compound  symmetry  system  functional  remark  result  measured
Ga5AlP2Sb4  P3m1  -  DFT (r2SCAN)  -  lattice constant a 4.192 Å; lattice constant c 20.51 Å  -
Ba4IrCuZn2(11-20) slab  P-6m2  6.6 Å thin film  HSEsol  doubtful: it includes the strain energy of another functional's geometry  surface energy 0.56 J/m²  -
PtAu4  I4/m  -  DFT (r2SCAN)  -  lattice constant a 6.440 Å; lattice constant c 4.103 Å  -
CoPt7Ni6  C2/m  substitutional Cu on the Pt site (Cu_Pt) (site 1 of 4), sublattice concentration 1/21  DFT (PBEsol)  -  density of states within about 0.4 eV of the Fermi level 1.410 states/eV per atom; spin polarisation near the Fermi level -36.99 %; largest spin moment on one atom 1.978 μB  -
ScAg8  I4/mmm  -  r2SCAN+SOC  -  formation energy -0.05 eV per atom  -
WMn2Si  Cmmm  -  PET-OMat-S (machine-learned potential)  -  bulk modulus 273 GPa  -
BeZnSi2P4  Ama2  -  hybrid DFT (HSE06)  -  theoretical band gap 0.51 eV  -
monoclinic Ba2BiTaO6  -  -  hybrid DFT (HSE06)  -  theoretical widest gap near the Fermi level 3.547 eV; theoretical gap between filled and empty levels 3.547 eV  Ba2BiTaO6 (R-3): band gap = 3.2 eV (film, 40 nm, optical absorption)
Hf2Zr2VSe10  C2/m  -  DFT (r2SCAN)  doubtful: it includes the strain energy of another functional's geometry  formation energy -1.39 eV per atom  -
Ta5Ti3C8  C2/m  neutral missing C atom (v_C) (site 3 of 3), 32-atom supercell  hybrid DFT (HSE06)  -  density of states within about 0.4 eV of the Fermi level 0.241 states/eV per atom  -
Rb2UO4  I4/mmm  neutral missing U atom (v_U), 35-atom simulation cell, with respect to the elemental phases  DFT (PBEsol)  -  formation energy 20.55 eV  -
Mg12In3Bi  P4/mmm  neutral C interstitial (C_i), 32-atom simulation cell, with respect to the elemental phases  DFT-LDA  doubtful: it includes the strain energy of another functional's geometry  formation energy 1.44 eV  -